DFT results

[DFT (LDA)] Ta2Zr2SiGe [Cmcm, no. 63]: density of states within about 0.4 eV of the Fermi level = 0.526 states/eV per atom
[DFT-HSE06] ZnCa2O3 [Pnma, no. 62]: volume = 12.6 Å³ per atom
[GAM] SrYScTe4 [P2/m]: hole mass (harmonic mean over directions) = 0.373 m_e, shear modulus (Hill average) = 17.40 GPa, Young's modulus (Hill average) = 43.36 GPa, highest zone-centre vibration of the computed cell = 196.5 cm⁻¹, energy of mixing from SrY2Te4 and SrSc2Te4 in the P2/m structure = -0.584 meV/atom, Poisson's ratio (Hill average) = 0.246
[DFT-PBEsol] HfSi6C2Ge5 [R3m, no. 160]: density of states within about 0.4 eV of the Fermi level = 0.156 states/eV per atom, shear modulus (Hill average) = 40.56 GPa, Young's modulus (Hill average) = 106.6 GPa, elastic constant C11 = 152.4 GPa, elastic constant C12 = 59.04 GPa, elastic constant C13 = 63.88 GPa
[DFT-PBEsol] Cu2Ag3 [Immm], on the lattice of Au2Ag3: lowest optical phonon at the zone centre (negative if imaginary) = 37.74 cm⁻¹
[DFT-HSE06] ordered CdS0.6Te0.4 [I-4m2, no. 119], -1.5% uniaxial strain along [001]: theoretical band gap = 1.38 eV; vs experiment: CdS0.6Te0.4 (alloy): optical gap = 1.54 eV (film, direct allowed transition, Tauc plot)
[DFT-HSE06] RhMnZr2 [P4/mmm, no. 123]: theoretical band gap = 0.00 eV
[DFT-r2SCAN] InNaLi2Cl6 [R3, no. 146], on the lattice of Li2AgInCl6: theoretical band gap = 4.36 eV
[rVV10] WTiMoS6 [P3m1]: lowest optical phonon at the zone centre (negative if imaginary) = 22.71 cm⁻¹
[DFT-PBEsol] NbYN2 [P6_3/mmc, no. 194], +4.5% biaxial strain in the (0001) plane: volume = 12.7 Å³ per atom
[rVV10] ZrHf2Sr2O8 [C2/m, no. 12] (remark: doubtful: it includes the strain energy of another functional's geometry): formation energy = -3.56 eV per atom
[r2SCAN-L] Pt5TiP [P4/mmm, no. 123]: theoretical band gap = 0.00 eV
[DFT-HSE06] NbTi5C3N3 [P3m1, no. 156]: formation energy = -1.38 eV per atom
[DFT-HSE06] LaCuSe2 [R-3m]: volume = 33.7 Å³ per atom; vs experiment: LaCuSe2 (P21/c): volume = 23.06 Å³/atom (diffraction)
[SCAN] Rb2Li2GeO4 [C2/m], on the lattice of Rb2Li2PbO4: theoretical smallest direct gap = 2.452 eV
[SCAN] zinc-blende HgSe [F-43m, no. 216], -2% biaxial strain in the (110) plane: energy relative to the unstrained cell = 5.418 meV/atom, mean in-plane stress, positive in tension = -1.482 GPa